With DFT (PBEsol), we obtain for Fe₁₄CoPb (space group Cmmm, orthorhombic) (in the Fe₁₄CoGa lattice) a calculated E_gap of 0.00 eV.
With BLYP+U, we obtain for CdZn4S2Se3 (space group Imm2) (-3% biaxial strain in the (100) plane, other dimensions held) a calculated E_gap of 1.61 eV.
Calculations on B₄SbAsP₂ (space group Pm, monoclinic) (strained +1.5% in shear between [010] and [001]) with hybrid DFT (HSE06) yield a calculated E_gap of 0.93 eV.
Calculations on Ge₂Bi₂S₅ (space group P-3m1, trigonal) ((0001) in-plane biaxial strain of -1.2%) with r²SCAN+rVV10 yield a calculated E_gap of 0.78 eV.
With HSE06+D3(BJ), we obtain for C₁₀H₂I₂O₂S₂ (space group P2₁/c, monoclinic) a calculated E_gap of 1.78 eV.
Calculations on Hf₃Pt₂NiAl₃ (space group P-62m, hexagonal) (+1.6% strain applied along the [0001] axis) with hybrid DFT (HSE06) yield a calculated E_gap of 0.00 eV.
With HISS, we obtain for SrPbO₃ (space group R-3c, rhombohedral) a calculated E_gap of 1.76 eV. Measurements on SrPbO3 (Pnma) find a band gap of 1.76 eV (optical).
Calculations on AlSnSb (space group P-3m1) (on the lattice of AlGeSb) with DFT-LDA yield a calculated E_gap of 0.32 eV.
Calculations on YPd5Se (space group P4/mmm) (-1.5% uniaxial strain along [001]) with DFT (r2SCAN) yield a calculated E_gap of 0.00 eV.
With DFT (r2SCAN), we obtain for BiNbO₄ (space group C2/c, monoclinic) ((010) in-plane biaxial strain of -0.75%) a calculated E_gap of 2.91 eV. Experimentally, unstrained BiNbO4 (Pnna) has a band gap of 3.08 eV (powder, diffuse reflectance).
Calculations on La₂TaNbO₈ (space group C2, monoclinic) ((100) in-plane biaxial strain of -0.8%) with hybrid DFT (HSE06) yield a calculated E_gap of 5.39 eV.
Calculations on La₄Cd₄SiGe₃ (space group C2, monoclinic) with hybrid DFT (HSE06) yield a calculated E_gap of 0.00 eV.